First-principles data

Compound; Space group; Case; Method; Remark; Result; experiment
La2OSe2; Ibam; -; PBEsol; -; conduction-band effective mass 0.40 mₑ; -
Mg2ScWS3O3; P1; -; vdW-DF-cx; doubtful: it includes the strain energy of another functional's geometry; formation energy per atom -1.92 eV/atom; -
ZnSnCl6; R-3; -; r²SCAN; -; cell volume per atom 23.2 Å^3/atom; -
MoReSi; P-62m; -; r²SCAN; -; computed band-gap energy 0.00 eV; -
3C-SiC; F-43m; -; r²SCAN; without LO-TO splitting; highest Γ-point phonon frequency 798 1/cm; highest zone-centre phonon 797.5 cm⁻¹ (3C (zinc blende), 292 K, FTIR reflectance)
GaAl4As5; I-4; -; PBEsol; -; static relative permittivity 12.2; -
La2PtCu; Amm2; -2.4% (100) biaxial strain; MACE-MPA-0 (machine-learned potential); -; cell volume per atom 25.0 Å^3/atom; -
Ba2SrO3; Immm; +1.5% uniaxial strain along [010]; rigid-ion Morse (force field); -; cell volume per atom 19.7 Å^3/atom; -